First-principles data

We ran PBEsol on STO (R-3c) and found that its mean atomic volume is 11.8 Å³ per atom. Experiment gives SrTiO3 (Pm-3m) a volume of 11.91 Å³/atom (diffraction).

When Al2GeSi (Cm) is calculated with PBEsol, the calculated band gap is 0.00 eV.